| formula | symmetry | case | functional | remark | result | experiment |
|---|---|---|---|---|---|---|
| CuAu | Pmma | Cd-for-Au substitution (Cd$_{\mathrm{Au}}$), 1 in 16 | hybrid DFT (HSE06) | - | density of states within about 0.4 eV of the Fermi level 0.236 states/eV per atom | - |
| As2Rb2SSe3 | P1, triclinic | neutral selenium on the sulfur site (Se(S)), 32-atom cell, from the pure elements | PET-MAD-S 1.6 (machine-learned potential) | - | formation energy 0.1 eV | - |
| Bi$_{4}$Y$_{3}$La$_{2}$Sb | Imm2 | - | DFT (PBEsol) | - | density of states within about 0.4 eV of the Fermi level 0.198 states/eV per atom; energy of mixing from La5Bi4Sb and Y5Bi4Sb in the Immm structure 16.64 meV/atom | - |
| IrMn$_{3}$ | Pm$\bar{3}$m | - | PBEsol+SOC | - | density of states within about 0.2 eV of the Fermi level 1.417 states/eV per atom; largest spin moment on one atom 0.378 μB; largest orbital moment on one atom, in size 0.011 μB | IrMn3 (L12 (AuCu3 type), Pm-3m): ordered moment 2.6 μB (for Mn) |
| Ca3W2N6 | - | (101) film, about 8 Å thick (on the ordered crystal's own axes) | hybrid DFT (HSE06) | - | calculated smallest direct gap 1.771 eV | - |
| Ga$_{2}$Te$_{5}$ | C2/m | - | PET-OMAD-S+D3(BJ) (machine-learned potential) | - | bulk modulus 34 GPa | - |
| Ir$_{6}$FeCr | Pmma | - | BEEF-vdW | not the ground state | density of states within about 0.4 eV of the Fermi level 0.975 states/eV per atom; spin polarisation near the Fermi level 18.49 %; largest spin moment on one atom 2.793 μB | - |
| ordered Ga$_{2.5}$Al$_{1.5}$N$_{3}$As | P3m1 | neutral vacancy on the As sublattice (V$_{\mathrm{As}}$) (next to 4 Ga), 48-atom cell, from the pure elements | SCAN+rVV10 | doubtful: it includes the strain energy of another functional's geometry | formation energy -2.2 eV | - |
| HgAgRbSe$_{2}$ | C2/m | (010) face, 6.6 Å film | hybrid DFT (HSE06) | - | calculated smallest direct gap 1.924 eV | - |
| PtHf$_{10}$Sb$_{5}$ | C2 | neutral vacancy on the Sb sublattice (V$_{\mathrm{Sb}}$) (next to 10 Hf), 32-atom cell, from the pure elements | r²SCAN+SOC | doubtful: it includes the strain energy of another functional's geometry | formation energy 4.1 eV | - |
| Zr$_{5}$C$_{3}$N$_{2}$ | R$\bar{3}$m | neutral vacancy on the Zr sublattice (V$_{\mathrm{Zr}}$) (site 2 of 3), 40-atom cell, from the pure elements | DFT (r2SCAN) | - | formation energy 6.0 eV | - |
| Ge$_{5}$Si$_{7}$ | P2 | neutral vacancy on the Ge sublattice (V$_{\mathrm{Ge}}$) (site 2 of 3), 48-atom cell, Ge-rich | hybrid DFT (HSE06) | doubtful: it includes the strain energy of another functional's geometry | formation energy 4.0 eV | - |
| Ir$_{2}$Ta$_{2}$La | I4/mmm | neutral vacancy on the La sublattice (V$_{\mathrm{La}}$), 25-atom cell | DFT (r2SCAN) | - | mean outward shift of the defect site's first shell of neighbours -0.013 Å; largest shift of a host atom 0.086 Å | - |
| TiNbC2 | P4/mmm | (110) surface, 6.6 Å film | optB88-vdW | - | work function 4.0 eV | - |
| ordered MgSe$_{0.5}$Te$_{0.5}$ | R3m | Bi-for-Se substitution (Bi$_{\mathrm{Se}}$), 1 in 16 | DFT (r2SCAN) | - | net spin moment of the cell 1 μB; largest spin moment on one atom 0.332 μB | - |
| Ce$_{2}$N$_{2}$Se | P$\bar{3}$m1 | (11$\bar{2}$0) face, 3.9 Å film | hybrid DFT (HSE06) | - | mean distance to the nearest neighbour 2.247 Å; distance between the film's outermost nuclei 2.315 Å; shortest distance between two atoms 2.063 Å | - |
| MnSb$_{4}$Se$_{7}$ | C2/m | neutral vacancy on the Sb sublattice (V$_{\mathrm{Sb}}$) (6-fold site), 36-atom cell | DFT (r2SCAN) | not the ground state | mean outward shift of the defect site's first shell of neighbours 0.028 Å; largest shift of a host atom 0.922 Å | - |
| Co$_{4}$Rh$_{2}$Ir | C2/m | (100) face, 8.5 Å film | DFT (r2SCAN) | - | density of states within about 0.2 eV of the Fermi level 0.957 states/eV per atom; spin polarisation near the Fermi level -50.73 %; largest spin moment on one atom 2.094 μB | - |
| Al$_{7}$NiCo$_{4}$Pt$_{2}$ | Pm | - | DFT (PBEsol) | - | formation energy -0.7 eV/atom | - |
| Nb$_{7}$Ti | I4/mmm | Hf-for-Nb substitution (Hf$_{\mathrm{Nb}}$) (site 1 of 3), 1 in 28 | DFT (PBEsol) | - | substitution energy 0.3 eV | - |
| Ir$_{2}$Ta | Pnma | Ti-for-Ta substitution (Ti$_{\mathrm{Ta}}$), 1 in 8 | HISS | - | density of states within about 0.4 eV of the Fermi level 0.327 states/eV per atom | - |
| FrSeO$_{2}$F | P2$_{1}$/m | (010) face, 9.9 Å film | r²SCAN+D3(BJ)-ATM | - | electron affinity 3.0 eV | - |
| ordered Cd$_{0.2}$Hg$_{0.8}$Se$_{0.8}$Te$_{0.2}$ | I$\bar{4}$m2 | (100) face, 6.6 Å film | DFT (PBEsol) | - | ionization energy 5.0 eV | - |
| cubic BaSi$_{2}$ | - | - | r²SCAN+D3(BJ) | - | formation energy -0.5 eV/atom | BaSi2 (Pnma): formation enthalpy -140 kJ/mol, or -0.484 eV/atom (powder, Knudsen effusion vapour pressures) |
| Y6AsP4Bi | C2/m | - | hybrid DFT (HSE06) | doubtful: it includes the strain energy of another functional's geometry | formation energy -1.7 eV/atom | - |
| Al$_{2}$La$_{3}$Mg | P$\bar{3}$m1 | Zr-for-La substitution (Zr$_{\mathrm{La}}$) (next to 4 Al and 4 Mg), 1 in 18 | r²SCAN+SOC | - | substitution energy 0.4 eV | - |
| Sc2AlN3 | C2/m | - | hybrid DFT (HSE06) | - | volume 10 Å³/atom | - |
| CuHf$_{6}$Te$_{2}$ | - | (10-10) film, about 13 Å thick (on the ordered crystal's own axes), with Ti for the outermost Hf | DFT (PBEsol) | doubtful: the cells may be in different spin or electronic states, so their differences needn't come from the stated change | density of states within about 0.2 eV of the Fermi level 0.785 states/eV per atom | - |
| InCu$_{3}$Se$_{4}$ | I$\bar{4}$2m | (100) face, 11.2 Å film | DFT (PBEsol) | - | calculated band gap 0.0 eV | - |
| zinc-blende LiBr | - | - | hybrid DFT (HSE06) | - | calculated widest gap near the Fermi level 6.167 eV; calculated gap between filled and empty levels 6.167 eV | LiBr (Fm-3m): band gap 7.6 eV |
| stannite SnZnCu$_{2}$S$_{4}$ | - | - | DFT (r2SCAN) | - | lattice constant a 5.404 Å; lattice constant c 10.85 Å; density 4.604 g/cm³; mean distance to the nearest neighbour 2.320 Å; mean distance from Cu to its 4 nearest neighbours 2.296 Å | a = 5.427, c = 10.848 Å (kesterite, powder, X-ray diffraction), density 4.54 g/cm³ (kesterite, powder, measured density, not X-ray, direct density measurement) |
| MgLa2GeO6 | R-3 | - | GW (G0W0 from r²SCAN) | - | calculated widest gap near the Fermi level 6.976 eV; calculated gap between filled and empty levels 6.976 eV | - |